First-principles data

| Compound | Symmetry | System | Theory | Remark | Result | observed |
|---|---|---|---|---|---|---|
| ilmenite-type CaSnO₃ | - | sheared by +2.25% between the [0001] and [11̄00] axes | DD-r2SCANH | - | calculated band gap 6.02 eV | unstrained CaSnO3 (R-3): band gap 4.4 eV (powder, optical absorption) |
| LiCo2IO6 | R3 | -0.75% biaxial strain in the (10-10) plane | DFT (PBEsol) | - | volume 9.6 Å³ per atom | - |
| hanawaltite (Hg₇O₃Cl₂) | - | -1% (001) biaxial strain | HSE06 hybrid DFT | - | calculated band gap 1.94 eV | - |
| ordered Sn₀.₇₅Ge₀.₂₅O₂ | Pmmm | +0.5% (010) biaxial strain | rigid-ion Morse (force field) | - | energy relative to the unstrained cell 0.854 meV/atom; mean in-plane stress, positive in tension 2.415 GPa | - |
| BiSF | Pnma | - | HSE06+D3(BJ) | - | calculated band gap 2.71 eV | - |
| W₂Ta₂C₃ | C2/m | - | HSE06 hybrid DFT | - | volume 11.6 Å³ per atom | - |
| NbMoSe₄ | Pmma | - | rev-vdW-DF2 | - | density of states within about 0.4 eV of the Fermi level 0.573 states/eV per atom | - |
| Ga₆AsP₅ | C222 | +1.6% uniaxial deformation along [010], cell otherwise fixed | DFT (PBEsol) | - | calculated smallest direct gap 1.350 eV | - |
| In₄Pd₂GaAl | P6̄m2 | - | HSEsol | - | density of states within about 0.2 eV of the Fermi level 0.322 states/eV per atom | - |
| NiSiP₂ | P4̄m2 | - | HSE06 hybrid DFT | - | density of states within about 0.2 eV of the Fermi level 0.232 states/eV per atom; mean Fermi velocity 7.797 10⁵ m/s | - |
| KNp₂Te₆ | Immm | +2% (001) biaxial strain | DFT (PBEsol) | - | volume 32.9 Å³ per atom | - |
| V₂TiReS₈ | Amm2 | - | r2SCAN+D3(BJ) | - | density of states within about 0.4 eV of the Fermi level 0.450 states/eV per atom | - |
| Ti₂MnPt₂CoAl₂ | P4̄m2 | - | HISS | doubtful | volume 13.7 Å³ per atom | - |
| VCu3 | Fm-3m | - | r2SCAN meta-GGA | - | energy of formation 0.16 eV per atom | - |
| BaSr4SnS6 | C2/m | - | r2SCAN meta-GGA | - | median energy of the optical transitions 5.595 eV | - |
| SrCuS2 | P4/mmm | - | SevenNet-0 (machine-learned potential) | - | volume 22.3 Å³ per atom | - |
| PbCdS2 | P3m1 | at 2 GPa | rSCAN | - | calculated smallest direct gap 2.053 eV | - |
| ordered In₀.₄Ga₀.₆As | Cm | - | PET-OMat-S (machine-learned potential) | - | bulk modulus 54 GPa | - |
| WTaCo₈Al₂ | P3m1 | - | PET-OMat-S (machine-learned potential) | without LO-TO splitting | top optical phonon 394 cm⁻¹ | - |
| Zr3W3C5 | Cm | +2% biaxial strain in the (001) plane, other dimensions held | r2SCAN meta-GGA | - | density of states within about 0.4 eV of the Fermi level 0.377 states/eV per atom; energy relative to the unstrained cell 15.56 meV/atom; mean in-plane stress, positive in tension 9.623 GPa | - |
| V5W2 | R-3m | - | HISS | - | density of states within about 0.2 eV of the Fermi level 0.850 states/eV per atom | - |
| W₂Ru₇Co₃ | Pm | - | PBEsol+DMFT | - | largest lasting moment of a d shell in the paramagnet 0.402 μB; largest instantaneous moment of a d shell 1.572 μB; mass enhancement of the quasiparticles 1.343 | - |
| Li₃Cu₃P₂S₈ | P1 | - | PET-OMat-S (machine-learned potential) | - | bulk modulus 51 GPa | - |
| LaAu₂Li₂ | I4/mmm | biaxially strained by +1.6% in the (001) plane, cell otherwise fixed | WC | - | calculated band gap 0.00 eV | - |